compound  space group  system  method  remark  result  observed
zircon-type thulium orthophosphate  -  -  PBEsol  the highest of several in any direction  LO phonon frequency at Γ 1169 cm-1  -
wolframite nickel(II) tungstate  -  -  PBE0  -  theoretical smallest direct gap 4.96 eV  NiWO4 (P2/c): smallest direct gap 3.0 eV (nanostructure, UV-Vis-NIR absorbance)
half-Heusler HoNiSb  -  -  revPBE  4f levels left out  theoretical smallest direct gap 1.13 eV  -
LuCo3  R-3m  -  r2SCAN  -  Lu spin moment 0.25 μB; Co spin moment 1.85 μB  -
rock salt sodium hydride  -  -  PET-OMat (a learned potential that was trained on PBE), at its own relaxed structure and not DFT's  -  E_form -0.20 eV/atom  formation enthalpy -56.41 kJ/mol (298 K)
alpha-MgH2  P42/mnm  on the r2SCAN structure  G0W0@r²SCAN  -  theoretical VBM–CBM gap 6.36 eV  -
TmIn3  Pm-3m  -  revPBE  -  E_form -0.34 eV/atom  -
Heusler Co2TiAl  -  -  rVV10  -  Co spin moment 0.62 μB  ordered moment 0.35 μB (for Co)
CdI2-type cobalt bromide  -  -  revPBE  it relaxed far from the starting structure  volume per atom 35.6 Å^3/atom  -
titanium beryllide  I4/mmm  -  vdW-DF2  -  orientation-averaged shear modulus G 133 GPa; effective isotropic Young modulus Y 297 GPa; isotropic Poisson's ratio 0.117; c11 355 GPa; c12 3.8 GPa; c13 36.9 GPa  shear modulus 127 GPa (ceramic, ultrasonic velocity), Young's modulus 282 GPa (D2b), Poisson's ratio 0.099 (D2b)
gadolinium calcium oxyborate  Cm  on the r2SCAN+D4 structure  HSE06  on the structure from r²SCAN+D4  electronic contribution to the dielectric constant 2.92  -
Cu2ZnSnS4  I-4  -  rVV10  -  E_form -0.50 eV/atom  formation enthalpy -468 kJ/mol (at 298 K, by reaction calorimetry from simple sulphides)